Formula; Space group; Case; experiment; Method; Remark; Result
TiNb2Ru4Al; R-3m, rhombohedral; under biaxial strain of -2% in the (0001) plane; -; HSE; -; cell volume per atom 14.3 Å³/atom
HfVNi4Si4; Cmmm, orthorhombic; -; -; DFT-LDA; doubtful: it includes the strain energy of another functional's geometry; formation energy per atom -0.62 eV per atom
NbTi3P2; I4mm, tetragonal; -; -; PET-OMat-S (machine-learned potential); without LO-TO splitting; highest Γ-point phonon frequency 400 cm-1
V2SnO6; P-31m, trigonal; spin polarization neglected; -; GGA-PBEsol; -; cell volume per atom 10.4 Å³/atom
monoclinic SrAl2O4; -; under biaxial strain of -0.5% in the (010) plane; unstrained SrAl2O4 (P21): volume 13.71 Å³/atom (diffraction); r²SCAN; -; cell volume per atom 13.6 Å³/atom
HfRhIn5; P4/mmm, tetragonal; -; -; DFT-LDA; -; cell volume per atom 20.4 Å³/atom
Ba2ZnAsSb; Cmc21, orthorhombic; -; -; HSE; -; cell volume per atom 34.6 Å³/atom
MnIrCoPb; F-43m, cubic; -; -; LDA (VWN); -; net magnetic moment μ 1.26 Bohr magnetons per atom
ZrNH; P4/nmm, tetragonal; -; -; GGA-PBEsol; -; cell volume per atom 11.3 Å³/atom
B8 BeSe; -; under 4 GPa pressure; BeSe (zincblende, F-43m) at ambient pressure: smallest direct gap 5.5 eV (direct gap at zone centre); GGA-PBEsol; -; calculated min. direct gap 2.469 eV
Nb7Cu; I4/mmm; +1.8% shear strain between [001] and [100]; -; PET-OMAD-S (machine-learned potential); -; "ΔE vs. the undeformed cell 0.448 meV/atom; shear stress component 0.466 GPa"
LaLu5IrS2; Amm2, orthorhombic; -; -; GGA-PBEsol; -; density of states N(E) averaged over approximately EF ± 0.2 eV 0.861 states/eV per atom
hexagonal LiO; P63/mmc; +1.5% uniaxial strain along [1-100]; -; AM05; doubtful; hole effective mass mh* harmonically averaged over directions 2.395 m_0
Li4IrO4; I4/m; -; -; r²SCAN; not the ground state; net magnetic moment μ 0.33 Bohr magnetons per atom
CaYCu2Ga; Imm2, orthorhombic; at the lattice parameters of CaYIr2Ga; -; r²SCAN; -; density of states N(E) averaged over approximately EF ± 0.2 eV 0.544 states/eV per atom
Fe10Si; C2/m, monoclinic; spin-polarized, FM; -; r²SCAN; doubtful; cell volume per atom 11.5 Å³/atom
Ta3W2Mo3; Immm, orthorhombic; -; -; r²SCAN; -; density of states N(E) averaged over approximately EF ± 0.2 eV 0.453 states/eV per atom
GeSiO3; P2/c, monoclinic; at the lattice parameters of SnSiO3; -; GGA-PBEsol; -; "lowest optical-branch frequency at the BZ center (negative for an imaginary mode) 38.02 cm-1; ε∞ (isotropic average) 3.384; isotropically averaged refractive index n(λ → ∞) 1.839"
AgAu5In2; Pmm2, orthorhombic; -; -; GGA-PBEsol; -; formation energy per atom -0.14 eV per atom
VCo5Cu2; I4/mmm, tetragonal; -; -; WC; doubtful; "density of states N(E) averaged over approximately EF ± 0.2 eV 1.295 states/eV per atom; spin polarisation near the Fermi level -53.21 %; max. atomic spin moment ms 1.140 μB"
BAl4P4As; R3m, rhombohedral; -; -; HSE; -; calculated energy band gap 1.51 eV
Ta4Pt5; I4/mmm; -; -; r²SCAN; -; cell volume per atom 16.3 Å³/atom
PtAg2Au2; Cm, monoclinic; -; -; GGA-PBEsol; -; cell volume per atom 16.4 Å³/atom
ordered Ba0.5Ca0.5ZnSn; Imm2, orthorhombic; under 1 GPa pressure; -; GGA-PBEsol; -; density of states N(E) averaged over approximately EF ± 0.4 eV 0.316 states/eV per atom
MnFe3Co2Pt4; Pmm2, orthorhombic; at the lattice parameters of MnFe3Co2Ni4; -; HSE; -; "density of states N(E) averaged over approximately EF ± 0.2 eV 0.333 states/eV per atom; spin polarisation near the Fermi level -35.18 %; max. atomic spin moment ms 3.611 μB"
Na2AuCuSe2; C2/m, monoclinic; -; -; PET-OMAD-S+D3(BJ) (machine-learned potential); without LO-TO splitting; highest Γ-point phonon frequency 341 cm-1
Ti2FeCu; P4/mmm, tetragonal; -; -; AM05; -; cell volume per atom 13.1 Å³/atom
Lu2Sc6SbAs7; Imm2; -2% uniaxial strain along [010]; -; r²SCAN; -; "ΔE vs. the undeformed cell 5.400 meV/atom; uniaxial stress (tension positive) -4.120 GPa"
Cs2YScSe4; P-3m1, trigonal; -; -; HSE; -; calculated energy band gap 2.51 eV
Co2Pt2Ni3Al7; P4/mmm, tetragonal; -; -; GGA-PBEsol; -; "unit-cell parameter a 2.851 Å; unit-cell parameter c 21.22 Å; mass density 8.403 g/cm³; average nearest-neighbor distance ⟨dNN⟩ 2.493 Å; minimum first-shell distance around Co 2.452 Å; distance from Co to its farthest first-shell neighbor 2.474 Å"
PbH3Br; Cmc21; at 5 GPa; -; r2SCAN-L; -; hole effective mass mh* harmonically averaged over directions 0.798 m_0
Sc4RuCo; P4/mmm; +1.5% biaxial strain in the (001) plane; -; GGA-PBEsol; -; strain perpendicular to the (001) plane -1.879 %